{"formula": "Ag2CdSe3SiTe", "sg": "Cm", "xc": "r2SCAN+rVV10", "mean atomic volume [Å³ per atom]": 26.6}
{"formula": "OPoSr2", "sg": "R-3m", "xc": "r²SCAN", "mean atomic volume [Å³ per atom]": 27.1}
{"formula": "O48PRh16W7", "sg": "Fmmm", "case": "spin-restricted", "xc": "r²SCAN", "mean atomic volume [Å³ per atom]": 10.6}
{"formula": "Ge2Rh2Sr", "sg": "I4/mmm", "xc": "r²SCAN", "mean atomic volume [Å³ per atom]": 19.1}
{"formula": "La2Ni3Zn", "sg": "R-3m", "xc": "revTPSS", "mean atomic volume [Å³ per atom]": 16.8}
{"formula": "CaAl2O4", "sg": "P21", "xc": "r²SCAN", "mean atomic volume [Å³ per atom]": 12.8, "experiment": "CaAl2O4 (P21/c): volume 12.73 Å³/atom (diffraction)"}
{"formula": "S6ScTa2", "sg": "P-31m", "xc": "r2SCAN+rVV10", "mean atomic volume [Å³ per atom]": 20.5}
{"formula": "Cu2PbY2", "sg": "Cmmm", "xc": "r²SCAN", "mean atomic volume [Å³ per atom]": 21.8}
{"formula": "Bi2InTe4", "sg": "R-3m", "xc": "rev-vdW-DF2", "mean atomic volume [Å³ per atom]": 33.4}
{"formula": "Al2MgSi2", "sg": "P-3m1", "xc": "r²SCAN", "mean atomic volume [Å³ per atom]": 19.1}
{"formula": "Hf5NSi3", "sg": "P63/mcm", "xc": "r²SCAN", "mean atomic volume [Å³ per atom]": 16.2}
{"formula": "ZnC4H2O4·2H2O", "sg": "Cc", "xc": "r2SCAN+rVV10", "mean atomic volume [Å³ per atom]": 8.9}
{"formula": "Cu2Si2Tm", "sg": "I4/mmm", "xc": "r²SCAN", "mean atomic volume [Å³ per atom]": 15.2}
{"formula": "Al5C3N", "sg": "P63/mmc", "xc": "r²SCAN", "mean atomic volume [Å³ per atom]": 11.1, "experiment": "Al5C3N (P63mc): volume 11.22 Å³/atom (diffraction)"}
{"formula": "Hf5Ag3N", "sg": "P63/mcm", "case": "no spin", "xc": "r²SCAN", "mean atomic volume [Å³ per atom]": 17.9}
{"formula": "Ca3GaPt3", "sg": "Cmcm", "xc": "r²SCAN", "mean atomic volume [Å³ per atom]": 21.9}